Mg4HfZr3Ni8 in I4/mmm | PBEsol | average volume per atom: 14.7 Å³ per atom
NbSb$_{2}$Ti$_{5}$ in P$\bar{4}$m2 | PET-MAD-S 1.6 (machine-learned potential) | average volume per atom: 17.7 Å³ per atom
CsHgBiF6 in P312 | r2SCAN+D4 | average volume per atom: 22.8 Å³ per atom
Sr3Ca4 in I4/mmm | WC | average volume per atom: 43.3 Å³ per atom
Al$_{6}$NbTi in P4/mmm | r²SCAN | average volume per atom: 15.6 Å³ per atom
Sc3Rh4Zn in R-3m | PET-OMat-S (machine-learned potential) | average volume per atom: 16.0 Å³ per atom
LuTaO4 in I41/a | r²SCAN | average volume per atom: 11.9 Å³ per atom [experimental value: LuTaO4 (P2/c): volume 11.92 Å³/atom (diffraction)]
Ag$_{3}$AlGa$_{6}$In$_{2}$La$_{3}$ in F222 | optPBE-vdW | average volume per atom: 22.1 Å³ per atom
GaPb$_{7}$Sn in P312 | LAK | average volume per atom: 33.1 Å³ per atom
CaIn$_{2}$ in P6$_{3}$/mmc | PET-MAD-S 1.6 (machine-learned potential) | average volume per atom: 27.1 Å³ per atom
CsInP$_{2}$Zn in C2/m | PBEsol | average volume per atom: 27.5 Å³ per atom
In$_{2}$Lu$_{3}$OSc$_{3}$ in Fmm2 | r²SCAN | average volume per atom: 21.6 Å³ per atom
As$_{4}$BCs$_{6}$Ga in C2 | r²SCAN | average volume per atom: 42.7 Å³ per atom
Cu$_{3}$Pt in Pm$\bar{3}$m | r²SCAN | average volume per atom: 12.5 Å³ per atom
LaPRu$_{2}$Si in Fmm2 | r²SCAN | average volume per atom: 17.4 Å³ per atom
TiFe2Ga in Fm-3m | r²SCAN (remark: doubtful) | average volume per atom: 13.2 Å³ per atom [experimental value: volume 12.54 Å³/atom (diffraction)]
MgGa2Se2Te2 in C2 | PET-OMat-S+D3(BJ) (machine-learned potential) | average volume per atom: 28.1 Å³ per atom
Ge$_{6}$Mo$_{5}$Si$_{6}$W in Amm2 | r²SCAN | average volume per atom: 14.2 Å³ per atom
Ag$_{2}$In$_{2}$MgSr in P$\bar{3}$m1 | PBEsol | average volume per atom: 24.1 Å³ per atom
Ag$_{3}$Br$_{2}$Cl$_{6}$Cu in Cm | r2SCAN+D3(BJ) | average volume per atom: 24.1 Å³ per atom
Zr6CuGaGe in P-6 | vdW-DF2 | average volume per atom: 21.4 Å³ per atom
OSc$_{2}$Sn$_{2}$Ti$_{2}$ in I4/mmm | MACE-MPA-0 (machine-learned potential) | average volume per atom: 19.0 Å³ per atom
Sc3Ni2Cu3 in P-62m | PBEsol | average volume per atom: 15.2 Å³ per atom
AgAuBa$_{2}$Te$_{6}$Y$_{2}$ in Amm2 | PBEsol | average volume per atom: 30.8 Å³ per atom
Co$_{3}$Cu$_{3}$Ni in Imm2 | r²SCAN | average volume per atom: 11.0 Å³ per atom
lanthanum cuprate in Cmce | r²SCAN | average volume per atom: 13.6 Å³ per atom [experimental value: volume 13.63 Å³/atom (diffraction)]
CoMg$_{2}$NiSb$_{2}$ in Ibam | r²SCAN | average volume per atom: 18.3 Å³ per atom
Hf$_{8}$MoPb$_{4}$W$_{3}$ in I4/mmm | PET-OMat-S (machine-learned potential) (remark: doubtful: it relaxed to a cell whose proportions differ from the given one's by over 8%) | average volume per atom: 21.1 Å³ per atom
Co$_{2}$Nb$_{2}$TiW in I4mm | PBEsol | average volume per atom: 14.4 Å³ per atom
TiTa2WN4 in P3m1 | PBEsol | average volume per atom: 10.2 Å³ per atom
BaYBi in I4/mmm | r²SCAN | average volume per atom: 37.9 Å³ per atom
BrCs$_{4}$FH$_{2}$ in Pmmm | r²SCAN | average volume per atom: 36.2 Å³ per atom